First-principles data

* Cr2Ti2O7 (P-1): HSEsol calculated energy gap 3.40 eV
* Mn4FeTe5 (R-3m): r2SCAN calculated energy gap 0.33 eV
* YZr6N8 (Fm-3m): r2SCAN calculated density 6.45 g/cc, formation energy with respect to competing phases 150 meV atom⁻¹, cohesive energy of the solid 6.87 eV per atom, N(EF) 0.15 per eV per atom
* orthorhombic K2CuVSe2S2 (Fdd2, no. 43): r2SCAN calculated energy gap 1.28 eV
* monoclinic (SF3)(BF4) (trifluorosulfonium tetrafluoroborate) (Cc, no. 9): HSE06+D3 volume 15.0 Å³ per atom [experiment: (SF3)(BF4) (Pnma): volume 13.77 Å³/atom (diffraction)]
* monoclinic CaMg(O2)2 (P2_1/c, no. 14): HSE06 calculated smallest direct band-gap energy Eg,dir 5.86 eV
* Pb4Sn2TaAsO13 (C2), temperature: 300: r2SCAN lattice contribution to the thermal conductivity at 300 K, maximized over direction (Boltzmann equation, r2SCAN functional) 1.01 W/m·K, lattice contribution to the thermal conductivity at 300 K (directional average, single isotope per element, r2SCAN + BTE) 0.96 W/m·K, proportion of heat-carrying phonon scattering due to four-phonon interactions in an r2SCAN BTE calculation at 300 K 18.5 %, mean free path above which phonons carry half of the heat at 300 K (Boltzmann transport, r²SCAN) 1.0 nm, BTE-calculated LTC along the a axis at 300 K using r2SCAN 0.99 W/m·K, phonon thermal conductivity along b at 300 K from r²SCAN Boltzmann transport calculations 0.90 W/m·K
* tetragonal Ag2CdGeS4 (P-42m, no. 111): r2SCAN volume 23.1 Å³ per atom
* rhombohedral ScGa2RhO6 (R-3m, no. 166): G₀W₀@r2SCAN (with r2SCAN's spin-orbit coupling added) calculated minimum direct band gap (G0W0+SOC) 3.06 eV, smallest vertical gap minus band gap by single-shot GW including spin-orbit effects 0.09 eV
* orthorhombic MnGeO4 (Pmmm, no. 47): r2SCAN mean free path above which phonons carry half of the heat at 300 K (Boltzmann transport, r²SCAN) 69.0 nm, proportion of heat-carrying phonon scattering due to four-phonon interactions in an r2SCAN BTE calculation at 300 K 2.9 %
* Zn3Be2S5 (P21), (101) surface: r2SCAN surface energy σ 0.55 J/m2
* orthorhombic CuAuTe (Pnma, no. 62): r2SCAN, from the Fermi surface direction-averaged plasma frequency 2.04 eV
* monoclinic Cu2MnS2 (Cc, no. 9), temperature: 300: Boltzmann equation in PET-OMat, on a structure that the potential relaxed and DFT didn't MLIP-predicted mean relative line width of the phonon modes at 300 K from the Peierls-Boltzmann equation 4.64 %
* cubic ScPtAs (F-43m, no. 216): r2SCAN bulk modulus K 130 GPa
* tetragonal TiCoBe2 (I4/mmm, no. 139): r2SCAN bulk modulus K 105 GPa
* triclinic CuCdGe3As5 (P1, no. 1), temperature: 300: Boltzmann equation in PET-MAD, on a structure that the potential relaxed and DFT didn't Tr(κL)/3 at 300 K (BTE, ML interatomic potential) 7.79 W/m·K, BTE-calculated κ_latt in the direction of easiest heat flow at 300 K (ML interatomic potential) 8.01 W/m·K, Boltzmann-transport lattice thermal conductivity κl along the poorest-conducting direction at 300 K from a machine-learned force field 7.41 W/m·K, ratio of maximum to minimum directional lattice thermal conductivity at 300 K from the Boltzmann transport equation with a machine learning interatomic potential 1.08, isotropic average of κl at 300 K in the absence of isotopic disorder (MLFF-based Boltzmann transport calculation) 7.89 W/m·K, MLIP-predicted mean relative line width of the phonon modes at 300 K from the Peierls-Boltzmann equation 1.06 %
* Sc2AsSe (P4/mmm), spin-orbit: if heavy: phonons alone in r2SCAN, at 300 K r2SCAN electron-phonon resistivity at 300 K, SOC-corrected where applicable 20.26 μΩ cm, electronic mean free path ℓ at T = 300 K from r²SCAN, with any spin–orbit coupling correction included 7.8 nm
* hexagonal Ra3AlN3 (P6_3/m, no. 176), temperature: 300: r2SCAN (remark: without scattering by electrons) lattice contribution to the thermal conductivity at 300 K, maximized over direction (Boltzmann equation, r2SCAN functional) 3.40 W/m·K, lattice contribution to the thermal conductivity at 300 K (directional average, single isotope per element, r2SCAN + BTE) 2.12 W/m·K, BTE-calculated LTC along the a axis at 300 K using r2SCAN 1.47 W/m·K, phonon thermal conductivity along b at 300 K from r²SCAN Boltzmann transport calculations 1.47 W/m·K, c-axis lattice thermal conductivity at 300 K from the Boltzmann transport equation with r2SCAN 3.40 W/m·K
* triclinic ordered Hf0.875Ti0.125O2 (P1, no. 1): HSE06 volume 11.1 Å³ per atom
* trigonal Na4Li2O (P-3m1, no. 164): r2SCAN volume 22.7 Å³ per atom
* triclinic Sn3W2O9 (P-1, no. 2), element: O: HSE06, with a core hole HSE06 site-to-site O 1s BE range (max − min) 0.66 eV
* orthorhombic Rb2CdGeTe4 (Fddd, no. 70), temperature: 300: Boltzmann equation in r2SCAN+rVV10 average lattice thermal conductivity at 300 K (r2SCAN+rVV10) 0.36 W/m·K, smallest principal value of the lattice thermal conductivity tensor at 300 K from the Boltzmann transport equation with r²SCAN 0.26 W/m·K, ratio of κL in the most conductive direction to that in the least conductive at 300 K (Boltzmann transport, r²SCAN) 1.89, mean phonon Γ/ω at 300 K (r2SCAN BTE) 5.43 %, wave-like tunneling fraction of the lattice thermal conductivity at 300 K from the Boltzmann transport equation with r2SCAN 29.20 %
* orthorhombic TmOsH5 (Cmcm, no. 63): a model fitted to full electron-phonon transport (PBEsol, on bands fitted to HSE06's) optimal orientation-averaged n-type S²σ from a model fitted to full e-ph matrix elements 10 μW/(cm K²)
* rock-salt PbSe (Fm-3m), (210) surface: r2SCAN+rVV10 surface energy σ 0.45 J/m2
* V2CrMnSi (R3m): r2SCAN site magnetic moment (max.) 2.41 μB, magnetic polarization J 0.00 T, energy gain of the FM state over the most stable alternative spin configuration -104 meV per magnetic atom
* monoclinic Ca4MgAl10C10 (C2/m, no. 12): r2SCAN volume 12.7 Å³ per atom
* Li2Au2SnSb (P-4m2): PBEsol calculated energy gap 0.00 eV
* RhTe3 (P21/c), (100) surface: r2SCAN+rVV10 (remark: may be polar) surface energy σ 0.65 J/m2
* orthorhombic Hf3CN (Fddd, no. 70): r2SCAN calculated density 13.00 g/cc, formation energy with respect to competing phases -4 meV atom⁻¹, cohesive energy of the solid 7.64 eV per atom, N(EF) 0.34 per eV per atom
* cubic Ca4Ta6O19 (I23, no. 197): HSE06 static dielectric constant κ 36.2
* LiMg4Cu4Ge4 (Pmm2): r2SCAN+rVV10 shear modulus of elasticity 42 GPa, Young modulus 107 GPa
* tetragonal TiPd5Hg2 (P4/mmm, no. 123): PBEsol enthalpy of formation -0.45 eV per atom